Simulation summary

Mg3O4Zn (R-3m, #166) was studied in r²SCAN, where its volume equals 9 Å³ per atom. Within TM, CHf3Mg (Pm-3m, #221) (lattice parameters set to MgTi3C values) is found to have a density of states within about 0.2 eV of the Fermi level of 0.386 states/eV per atom. Br4HgNa2 (Cmmm, #65) was studied in PBEsol, where its shear modulus (Hill average) equals 7.85 GPa, its Young's modulus (Hill average) equals 19.92 GPa, its Poisson's ratio (Hill average) equals 0.269, its longitudinal speed of sound in a polycrystal equals 2.328 km/s, its transverse speed of sound in a polycrystal equals 1.308 km/s and its elastic Debye temperature equals 140.6 K. Within PBEsol, Ga4AlN2As3 (R3m) is found to have a density of states within about 0.2 eV of the Fermi level of 0.118 states/eV per atom. IrAgCuGa (F-43m) was studied in r2SCAN+rVV10+SOC, where its volume equals 14 Å³ per atom. Within HSE06, Ba2MgS4Sr (P2/m, #10) is found to have a computed band gap of 3.0 eV. hexagonal Ga2S3 ((0001) plane strained biaxially by +2%, remaining dimensions unchanged) was studied in r²SCAN, where its computed smallest direct gap equals 2.248 eV. Measurements on unstrained Ga2S3 (monoclinic, Cc) find a band gap of 3.05 eV (single crystal, 300 K, thermoreflectance). Within optB88-vdW, AgAl2O3Cl (Cm) is found to have an electron effective mass of 0.37 electron masses. Within AM05, B20 AlPt is found to have a volume of 14 Å³ per atom. CaO4Y2 (Cmcm, #63) was studied in HSE06, where its computed band gap equals 4.7 eV. AlGa7S8 (P3m1, #156) (-0.5% [11-20] uniaxial strain) was studied in r2SCAN+D3(BJ), where its energy relative to the unstrained cell equals 0.194 meV/atom and its uniaxial stress, positive in tension equals -0.580 GPa. Au2Ba2Na2SeTe3 (P1, #1) was studied in r²SCAN, where its mean electronic relative permittivity equals 5.534 and its long-wavelength refractive index (mean over directions) equals 2.353. In3Ru (P4_2/mnm, #136) (+0.8% [110] uniaxial strain) was studied in HISS, where its computed smallest direct gap equals 1.191 eV, its energy relative to the unstrained cell equals 0.663 meV/atom and its uniaxial stress, positive in tension equals 1.209 GPa. C4MoSi3 (P3m1, #156) was studied in GFN1-xTB (tight binding), where its volume equals 12 Å³ per atom. Within PBEsol, CSc2 (P-3m1, #164) (+0.5% isotropic strain within the (0001) plane) (remark: without LO-TO splitting) is found to have a highest zone-center phonon of 468 cm⁻¹. FNa2SbSr (P4/mmm, #123) (lattice parameters set to Na2SrBiF values) was studied in PBEsol, where its computed smallest direct gap equals 0.957 eV. Within HSE06, bcc Mo (+3% axial strain along [001] at fixed cross-section) is found to have a density of states within about 0.2 eV of the Fermi level of 0.452 states/eV per atom and a mean Fermi velocity of 9.386 10⁵ m/s. Within MVS, GeMgN2O8 (C2/m, #12) is found to have a computed band gap of 2.8 eV. Within SCAN+rVV10, WRu2Si (P4/mmm) is found to have a density of states within about 0.2 eV of the Fermi level of 0.481 states/eV per atom and a mean Fermi velocity of 5.889 10⁵ m/s. greenockite (CdS) (-1.5% axial strain along [1-100] at fixed cross-section) was studied in r²SCAN, where its mean distance to the nearest neighbour equals 2.533 Å, its shortest distance from S to its first shell of neighbours equals 2.533 Å and its longest distance from S to its first shell of neighbours equals 2.540 Å. Within PBEsol, LaAuZn2Ga (Imm2) is found to have a volume of 20 Å³ per atom. NScZnZr2 (P4/mmm, #123) was studied in r²SCAN (remark: without LO-TO splitting), where its highest zone-center phonon equals 588 cm⁻¹. Within r²SCAN, In3Al2PSb4 (R3m) (+1% biaxial strain in the (0001) plane) is found to have a strain normal to the (0001) plane of -0.535 %. Cd2HgTe3 (Imm2, #44) was studied in r²SCAN, where its lowest optical phonon at the zone centre (negative if imaginary) equals 24.90 cm⁻¹, its mean lattice thermal conductivity at 300 K equals 1.529 W/(m K) and its mean lattice thermal conductivity at 300 K with a single isotope of each element equals 1.535 W/(m K). O2PdRu (R-3m, #166) was studied in PBEsol (remark: doubtful: the cell is unstable against strain in DFT), where its elastic constant C11 equals 178.7 GPa, its elastic constant C12 equals 216.2 GPa, its elastic constant C13 equals 171.7 GPa, its elastic constant C33 equals 556.6 GPa and its elastic constant C44 equals 57.07 GPa. Within HSE06, LiHSe (Cc) (-1.6% uniaxial strain along [001]) is found to have a lowest optical phonon at the zone centre (negative if imaginary) of 80.77 cm⁻¹. 2H-S2Sn was studied in PET-MAD-S 1.6+D3(BJ) (machine-learned potential), where its mean lattice thermal conductivity at 300 K equals 10.23 W/(m K), its lattice thermal conductivity across the c axis at 300 K equals 14.38 W/(m K), its lattice thermal conductivity along the c axis at 300 K equals 1.915 W/(m K) and its mean lattice thermal conductivity at 300 K with a single isotope of each element equals 10.46 W/(m K). When S2Sn (P-3m1) is measured, the thermal conductivity is 3.45 W/(m K) (nanostructure, 16 nm, in the basal plane, 295 K, microfabricated thermoelectric measurement platform). Within PBEsol, scheelite-type AsBiO4 (remark: without LO-TO splitting) is found to have a highest zone-center phonon of 780 cm⁻¹. Within SevenNet-l3i5 (machine-learned potential), Ta4Mo3 (P6/mmm) is found to have an elastic constant C44 of 36.87 GPa, a Poisson's ratio (Hill average) of 0.411, a longitudinal speed of sound in a polycrystal of 4.602 km/s, a transverse speed of sound in a polycrystal of 1.787 km/s and an elastic Debye temperature of 231.6 K. GePb6Sn (P3m1, #156) was studied in HSE06, where its computed band gap equals 0.0 eV. Ac4N2O3 (C2/m, #12) was studied in TASK, where its electron effective mass equals 0.90 electron masses. Ba2MgO8V2 (R-3m, #166) was studied in r2SCAN+D3(BJ) (remark: doubtful), where its hole mass (harmonic mean over directions) equals 1.805 m_e.